1. CsTaS₅ (#4): r²SCAN+rVV10 formation energy -0.86 eV atom⁻¹
2. BaPt₂Cd₄ (#136): r2SCAN meta-GGA net spin moment 0.00 μ_B/atom
3. Cs2MnP2O7 (Pmmn): r²SCAN+U formation energy -2.46 eV atom⁻¹
4. titanite-type CaAlTaO₅: r²SCANh theoretical direct band gap 5.47 eV, theoretical band gap including spin-orbit coupling 5.34 eV, mass density 5.44 g/cm3, energy relative to the most stable decomposition products 5 meV/atom
5. LuHfN (P3m1): r2SCAN meta-GGA highest magnetic moment on any atom 0.09 μB, net magnetization 0.06 T, magnitude of the spin polarisation of the Fermi-level density of states 57 %, energy of the lowest non-ferromagnetic order relative to the ferromagnetic state 28 meV per magnetic atom
6. MgAl₂Se₄ (#82): DFT (PBE) volume 26.2 A^3/atom
7. CsTlSn₂Se₆ (#162): HSEsol theoretical direct band gap 1.47 eV, mass density 5.11 g/cm3, energy relative to the most stable decomposition products 25 meV/atom
8. HfH₃ (#225): r2SCAN meta-GGA formation energy -0.16 eV atom⁻¹
9. Tm₃AuC (#221): r2SCAN meta-GGA volume 21.3 A^3/atom
10. SrCdO₂ (#166): r²SCAN+rVV10 net spin moment 0.00 μ_B/atom
11. La3TiSb5 (P63/mcm): r²SCAN+rVV10 formation energy -1.19 eV atom⁻¹
12. CuFe₂CrS₅ (#14): r2SCAN meta-GGA net spin moment 0.00 μ_B/atom
13. RbMnF₄ (#14): HSE06 hybrid DFT theoretical band gap Eg 3.78 eV
14. Tl₂Hg₃S₄ (#15): HSE06+D3 theoretical band gap Eg 2.20 eV [measured: optical gap 2.05 eV (at an unstated temperature)]
15. ZrOSe (R-3m): r²SCAN+rVV10 volume 18.0 A^3/atom
16. Li₇MgSi₂ (#11): DFT (PBE) net spin moment 0.00 μ_B/atom
17. K₃U₄O₁₂ (#166): r²SCAN+U theoretical band gap Eg 1.50 eV
18. Y₂RuGa₃ (#63): r2SCAN meta-GGA formation energy -0.63 eV atom⁻¹
19. RbFe₂N₂ (#139): r2SCAN meta-GGA mass density 5.17 g/cm3, cohesion energy 4.07 eV atom⁻¹, electronic DOS g(EF) 0.547 per eV per atom
20. Zn₃NiS₄ (#160): r2SCAN meta-GGA net spin moment 0.00 μ_B/atom
21. LiV₄OF₇ (#99): r²SCAN+U max. AM spin splitting 0.63 eV, average altermagnetic spin splitting 0.185 eV, energy of the lowest non-altermagnetic order relative to the lowest altermagnetic order 4.4 meV per magnetic atom
22. Fe₃GeAs₂ (#189): r2SCAN meta-GGA theoretical band gap Eg 0.00 eV
23. AgCuF₆ (#148): DFT (PBE) formation energy -1.18 eV atom⁻¹
24. Cu2ZnSiTe4 (I-4): r²SCANh theoretical direct band gap 1.51 eV, mass density 5.72 g/cm3 [measured: Cu2ZnSiTe4 (tetragonal): density 5.795 g/cm³ (from X-ray cell); Cu2ZnSiTe4 (tetragonal, I-42m): band gap 1.47 eV]
25. CoSnO₃ (#148), compare: mixture: DFT-LDA band gap calculated within the local density approximation 0.00 eV
26. ScCrO₃ (#148): r²SCAN+U volume 10.7 A^3/atom
27. Fe₃Ir₃Ga₂ (#122): PBEsol+DMFT at 600 K with a fixed double counting, paramagnetic charge gap of the paramagnetic DMFT solution 0.0 eV, largest DMFT instantaneous local moment m_inst along the spin quantisation axis 2.90 μB, largest dynamically screened local magnetic moment along a single axis in the paramagnetic phase (DMFT) 2.7 μB
28. LiNiCrF6 (P42nm): r²SCAN+U mass density 4.00 g/cm3, energy relative to the most stable decomposition products -15 meV/atom
29. Y₂ScP₃ (#164): DFT (PBE) mass density 4.08 g/cm3, energy relative to the most stable decomposition products 16 meV/atom, cohesion energy 5.43 eV atom⁻¹, electronic DOS g(EF) 0.11 per eV per atom
30. Ta₄VGeC₄ (#156), spin polarisation off: r2SCAN meta-GGA mass density 12.55 g/cm3, cohesion energy 7.69 eV atom⁻¹, electronic DOS g(EF) 0.40 per eV per atom
31. NOBr (#62): an optimally tuned hybrid with spin-orbit coupling theoretical band gap Eg 3.97 eV
32. BiClF₈ (#13): r²SCAN+D4 theoretical direct band gap 3.19 eV